DFT results

We ran PET-MAD-S 1.6 (machine-learned potential) on trigonal CsHgScF<sub>6</sub> in P312 (remark: without LO-TO splitting) and found that its maximum zone-center phonon frequency (no LO-TO splitting) is 477 cm^-1.
We ran PET-OMat-S (machine-learned potential) on Ge$_{3}$Pt$_{2}$Si in Aem2 and found that its average volume per atom is 17.5 Å³/atom.
When Cs$_{2}$I$_{6}$Np in Fm$\bar{3}$m is calculated with MS-PBEl (remark: doubtful), the harmonic mean of the directional hole effective masses is 3.341 m0.
When ilmenite CdSnO3 in R-3 (+1% uniaxial strain along [11-20]) is calculated with PET-OMAD-S+D3(BJ) (machine-learned potential), the E$_{strain}$ is 0.654 meV atom⁻¹ and the longitudinal stress in uniaxial tension (+) or compression (−) is 1.663 GPa.
When Ag$_{7}$Ni$_{2}$ in I4/mmm (optimized from an Immm cell) is calculated with SOGGA11 (remark: doubtful), the spin polarization near E$_{F}$ is -50.64 %.
When Mo<sub>3</sub>Ru<sub>3</sub>AgAl in Pmm2 (+1.5% shear strain between [010] and [001]) is calculated with AM05, the DOS near E$_{F}$ (about ±0.2 eV) is 0.966 states/eV per atom.
When BaF$_{6}$Os in R$\bar{3}$ is calculated with PBEsol, the computed band gap is 0.00 eV.
We ran PET-OMat-S (machine-learned potential) on Nb$_{5}$Te$_{4}$ in I4/m and found that its average volume per atom is 22.7 Å³/atom. Experiment gives it a volume of 21.63 Å³/atom (diffraction).